Computed values

compound	space group	case	method	remark	result	expt.
hafnium zirconate	P21/m, #11	(010) facet, 3.6 Å film	GGA-PBE	doubtful: it includes the strain energy of another functional's geometry	E_surf 0.80 J/m^2	-
Al2BN3	Cmc21	(100) surface, 8.9 Å film	LDA	-	E_vac − E_CBM 2.47 eV	-
α-tin(II) sulfide	Pnma, #62	-	rev-vdW-DF2	-	lattice parameter a 11.31 angstrom; b lattice parameter 4.024 angstrom; c 4.317 angstrom	a = 11.2, b = 3.987, c = 4.334 Å (diffraction, on the paper's own axes)
Cd3S4Zn	Pmm2, #25	-	PET-OMat-S+D3(BJ) (machine-learned potential)	-	volume 23.6 Å^3/atom	-
TiPd4Te6Se4	P3m1	-	PBE+D3(BJ)	-	lattice parameter a 3.871 angstrom; c 25.96 angstrom	-
LiPt	P-6m2	(11-20) surface, 6.9 Å film	GGA-PBEsol	-	vacuum work function 3.71 eV	-
C3Nb4Ta2	C2/m, #12	(100) facet, 8.1 Å film	r²SCAN	-	vacuum work function 3.65 eV	-
zinc(II) oxide	-	-	rigid-ion Morse (force field)	-	volume 11.6 Å^3/atom	volume 11.90 Å³/atom (293 K, diffraction)
Ba2O6SnZr	P4/mmm, #123	N incorporated on the O sublattice (next to 1 Sn and 1 Zr), 1 in 24	SevenNet-0 (machine-learned potential)	-	substitution energy 4.98 eV	-
Hg5Se2Te3	Imm2	-	PET-OMat-S (machine-learned potential)	-	E_f -0.17 eV per atom	-
Si2Sn3	Cm, #8	neutral Sn vacancy (site 1 of 6), 30-atom cell, Si-rich	PET-OMat-S (machine-learned potential)	-	formation enthalpy 2.36 eV	-
CdClNZn	R3m, #160	(11-20) facet, 6.9 Å film	PBE+D3	doubtful: it includes the strain energy of another functional's geometry	E_surf 0.63 J/m^2	-